Calculations on KCuHgI$_{4}$ [P222] with DFT (PBE) (remark: without LO-TO splitting) yield an ω$_{max}$(Γ) of 125 cm-1. Calculations on Zn2SeTe [P3m1] with Stillinger-Weber (force field) (remark: without LO-TO splitting) yield an ω$_{max}$(Γ) of 314 cm-1. With SevenNet-l3i5+D3(BJ) (machine-learned potential), we obtain for NaLaZr2O6 [I-42m] (remark: without LO-TO splitting) an ω$_{max}$(Γ) of 804 cm-1. With PET-OMat-S (machine-learned potential), we obtain for B2 TmCd (remark: without LO-TO splitting) an ω$_{max}$(Γ) of 105 cm-1. With MACE-MPA-0 (machine-learned potential), we obtain for BaCaHf$_{2}$O$_{6}$ [Imm2] (remark: without LO-TO splitting) an ω$_{max}$(Γ) of 764 cm-1. With MACE-MPA-0 (machine-learned potential), we obtain for Li$_{2}$NiZrO$_{4}$ [C2/m] (remark: without LO-TO splitting) an ω$_{max}$(Γ) of 551 cm-1. Calculations on B20 rhodium silicide with DFT (PBE) (remark: without LO-TO splitting) yield an ω$_{max}$(Γ) of 347 cm-1. Calculations on Al$_{3}$P$_{2}$As [Imm2] with PET-MAD-S 1.6 (machine-learned potential) (remark: without LO-TO splitting) yield an ω$_{max}$(Γ) of 430 cm-1. Calculations on CrGeSeTe [R3m] with MACE-MPA-0 (machine-learned potential) (remark: without LO-TO splitting) yield an ω$_{max}$(Γ) of 176 cm-1. With SevenNet-0 (machine-learned potential), we obtain for magnesium hafnate [I4/mcm] (remark: without LO-TO splitting) an ω$_{max}$(Γ) of 902 cm-1. Calculations on EuGe2-type barium disilicide (biaxially strained by -4.5% in the (0001) plane, cell otherwise fixed) with DFT (PBE) (remark: without LO-TO splitting) yield an ω$_{max}$(Γ) of 474 cm-1. Experimentally, BaSi2 (orthorhombic, Pnma) has a highest zone-centre phonon of 486 cm⁻¹ (film, Raman microscopy). Calculations on In$_{2}$AlN$_{2}$As [P3m1] with DFT (PBEsol) (remark: without LO-TO splitting) yield an ω$_{max}$(Γ) of 593 cm-1.